Task: estimate the DFT-HSE06 result for cubic rubidium magnesium fluoride.
Answer: calculated minimum direct energy gap 9.60 eV, D<sub>calc</sub> 4.07 g/cm^3 and energy above the lowest-energy combination of other phases -10 meV per atom

Q: What does DFT-r2SCAN give for trigonal Zr<sub>2</sub>CaN<sub>3</sub> (space group P-3m1, no. 164)?
A: The formation energy is -1.8 eV atom⁻¹.

Task: estimate the DFT-r2SCAN result for orthorhombic KCa<sub>4</sub>B<sub>3</sub>O<sub>9</sub> (space group Amm2, no. 38) (remark: without LO-TO splitting).
Answer: highest phonon wavenumber at q = 0 (without LO–TO splitting) 1333 1/cm

In the lab, LiAlO2 (P41212) shows a volume of 10.43 Å³/atom (345 K, diffraction).
Task: estimate the DFT-r2SCAN result for α-LiAlO2 (space group R-3m).
Answer: average volume per atom 8 Å³/atom

Task: estimate the DFT-PBEsol result for Zn8BN (space group P3m1).
Answer: magnetization M 0.0 μB per atom

Q: What does DFT-r2SCAN give for tetragonal GeMoO<sub>4</sub> (space group I4<sub>1</sub>/a, no. 88)?
A: The D<sub>calc</sub> is 5.13 g/cm^3, the energy above the lowest-energy combination of other phases is 296 meV per atom and the E<sub>coh</sub> per atom is 5.15 eV atom⁻¹.

Task: estimate the the Bethe-Salpeter equation (on r2SCAN's bands) result for AgAlCl4 (space group I-4) (gap: HSE06).
Answer: BSE-calculated electron–hole binding energy of the lowest-lying spin-singlet exciton 1.517 eV, energy separation from S<sub>1</sub> to the first bright excitonic state 0.000 meV, energy difference ΔE between the first non-dark singlet state and the lowest singlet state 0.000 meV, first bright exciton's total oscillator strength 0.75 per nm³, polarization-maximized oscillator strength of the lowest bright excitonic transition 2.3 per nm³ and ΔE<sub>ST</sub> 520.0 meV

Q: What does DD-r2SCANH with spin-orbit coupling give for tetragonal thorium nitride iodide (space group P4/nmm, no. 129)?
A: The calculated energy band gap is 4.0 eV.

Task: estimate the r2SCAN+rVV10 with independent particles and HSE06's gap, where absorption reaches 1 per μm result for Sr2Sb2O2Se3 (space group C2/c) (remark: by direct transitions alone, 0.09 eV above the indirect gap).
Answer: threshold energy hν for an absorption coefficient of 1 per micron 1.74 eV

Task: estimate the r2SCAN+rVV10 result for monoclinic ZnOHBr (space group P2<sub>1</sub>, no. 4).
Answer: average volume per atom 17 Å³/atom

Task: estimate the r2SCAN+rVV10 result for rhombohedral BiLiSe<sub>2</sub> (space group R-3m, no. 166).
Answer: formation energy -0.8 eV atom⁻¹

Q: What does DFT-r2SCAN give for cubic Ni<sub>2</sub>BaRbH<sub>6</sub> (space group Fm-3m, no. 225)?
A: The formation energy is -0.2 eV atom⁻¹.

Q: What does r2SCAN+rVV10 give for K2TiSe2S (space group C2/c, #15)?
A: The formation energy is -1.5 eV atom⁻¹.

Q: What does r2SCAN+rVV10 give for rocksalt lead selenide?
A: The min. optical phonon freq. is 44 1/cm and the maximum phonon frequency ω<sub>max</sub> at Γ (with NAC) is 148 1/cm.

Task: estimate the DFT-r2SCAN result for rhombohedral PbLiCl<sub>3</sub> (space group R3c, no. 161).
Answer: static k value 17

Q: What does DFT-r2SCAN give for tetragonal zirconyl sulfate (space group I-4m2, no. 119) (remark: without LO-TO splitting)?
A: The highest phonon wavenumber at q = 0 (without LO–TO splitting) is 1102 1/cm.

Task: estimate the r2SCAN+rVV10 result for tetragonal Ba<sub>3</sub>SbF<sub>4</sub> (space group P4/mmm, no. 123).
Answer: transparency bandwidth above the lowest plasmon energy 1.83 eV, hyperbolic window width ΔE 1.54 eV, chroma 20, CIE L* 30, a* (+ red, − green) 18 and b* value -9

Q: What does DFT-r2SCAN give for rhombohedral Tl<sub>3</sub>Ag<sub>4</sub> (space group R-3m, no. 166)?
A: The D<sub>calc</sub> is 10.90 g/cm^3, the energy above the lowest-energy combination of other phases is 104 meV per atom, the E<sub>coh</sub> per atom is 2.43 eV atom⁻¹ and the density of states at the Fermi level is 0.28 per eV per atom.

Q: What does a learned potential, at 300 K with vibrations, on a structure that the potential relaxed and DFT didn't give for rhombohedral Zn<sub>2</sub>Au<sub>5</sub>MgPr<sub>2</sub> (space group R-3m, no. 166)?
A: The vibrationally corrected equilibrium volume at 300 K (machine learning interatomic potential) is 20.32 Å³/atom.

Q: What does r2SCAN with independent particles and HSE06's gap, where absorption reaches 1 per μm give for trigonal calcium magnesium nitride (space group P-3m1, no. 164)?
A: The threshold energy hν for an absorption coefficient of 1 per micron is 3.31 eV.

Task: estimate the DFT-r2SCAN result for CrB-type titanium monoboride.
Answer: ρ<sub>el</sub>-ph (T = 300 K, lowest-resistivity direction) 8.86 μΩ·cm, ρ<sub>max</sub>/ρ<sub>min</sub> over crystal directions 2.85, phonon contribution to the resistivity at 77 K (Ziman formula, r2SCAN meta-GGA) 0.66 μΩ·cm, temperature coefficient of the phonon-limited resistivity at 300 K in r2SCAN 0.47 % per K, r2SCAN Drude scattering time τ at 300 K 14.7 fs and unscreened plasma frequency ω<sub>p</sub> from the r²SCAN functional 4.72 eV

Task: estimate the Boltzmann equation in PET-MAD, on a structure that the potential relaxed and DFT didn't result for M-fergusonite lutetium niobate (temperature: 300).
Answer: MLIP-BTE fraction of phonon thermal conductivity arising from intermode tunneling at 300 K 8 %, four-phonon scattering rate normalized to the total rate for heat-carrying phonons at 300 K (BTE with MLP force constants) 5 % and phonon mean free path at 50% cumulative lattice thermal conductivity at 300 K (BTE, machine-learning potential) 21.5 nm

Q: What does DFT-r2SCAN give for trigonal CuNiSb<sub>2</sub> (space group P-3m1, no. 164)?
A: The ρ<sub>el</sub>-ph (T = 300 K, lowest-resistivity direction) is 7.96 μΩ·cm.

Q: What does DFT-r2SCAN give for orthorhombic PtCs<sub>2</sub>P<sub>2</sub> (space group Cmcm, no. 63)?
A: The formation energy is -0.7 eV atom⁻¹.